{"compound": "Na₂Zn₃(SeO₃)₄", "space_group": "C2/c, monoclinic", "method": "vdW-DF-cx", "cell volume per atom [Å³ per atom]": 14.2, "lab value": "volume 14.16 Å³/atom (293 K, diffraction)"}
{"compound": "Cr3B4", "space_group": "Immm", "method": "SCAN", "cell volume per atom [Å³ per atom]": 8.2, "lab value": "volume 8.20 Å³/atom (diffraction)"}
{"compound": "Cu2NiSn", "space_group": "Fm-3m", "method": "r2SCAN meta-GGA", "cell volume per atom [Å³ per atom]": 13.5, "lab value": "volume 13.26 Å³/atom (diffraction)"}
{"compound": "CoBr2", "space_group": "P-3m1", "method": "r2SCANh", "cell volume per atom [Å³ per atom]": 25.9}
{"compound": "cubic diamond (C)", "method": "PBE0", "cell volume per atom [Å³ per atom]": 5.6, "lab value": "volume 5.67 Å³/atom (293 K, diffraction)"}
{"compound": "YbAl₂", "space_group": "Fd3̄m, cubic", "method": "vdW-DF2", "cell volume per atom [Å³ per atom]": 21.0}
{"compound": "gray As", "space_group": "R-3m", "method": "optB86b-vdW", "cell volume per atom [Å³ per atom]": 21.9, "lab value": "volume 21.52 Å³/atom (299 K, diffraction)"}
{"compound": "BaMn₂As₂", "space_group": "I4/mmm, tetragonal", "method": "MS2", "cell volume per atom [Å³ per atom]": 22.5}
{"compound": "zincblende InAs", "method": "r2SCAN+rVV10", "cell volume per atom [Å³ per atom]": 28.1, "lab value": "volume 27.79 Å³/atom (diffraction)"}
{"compound": "zircon-type YVO₄", "method": "r2SCAN meta-GGA", "cell volume per atom [Å³ per atom]": 13.3, "lab value": "volume 13.28 Å³/atom (diffraction)"}
{"compound": "TaNi₃", "space_group": "P2₁/m, monoclinic", "method": "revTPSS", "cell volume per atom [Å³ per atom]": 11.8, "lab value": "TaNi3 (Pmmn): volume 12.22 Å³/atom (diffraction)"}
{"compound": "ZrGeTe₄", "space_group": "Cmc2₁, orthorhombic", "method": "RPBE", "remark": "it relaxed far from the starting structure", "cell volume per atom [Å³ per atom]": 41.6, "lab value": "volume 29.04 Å³/atom (150 K, diffraction)"}
{"compound": "cubic perovskite CsCaCl₃", "space_group": "Pm3̄m, cubic", "method": "BLYP", "cell volume per atom [Å³ per atom]": 34.2}
{"compound": "orthorhombic La₄Ni₃O₁₀", "space_group": "Cmce, orthorhombic", "method": "r2SCAN+U", "cell volume per atom [Å³ per atom]": 12.3, "lab value": "volume 12.16 Å³/atom (diffraction)"}
{"compound": "Bi₂Mo₂O₉", "space_group": "P2₁/c, monoclinic", "method": "r2SCAN meta-GGA", "cell volume per atom [Å³ per atom]": 14.8, "lab value": "volume 14.81 Å³/atom (diffraction)"}
{"compound": "Nb₂CAs MAX phase", "method": "OFR2", "cell volume per atom [Å³ per atom]": 14.3}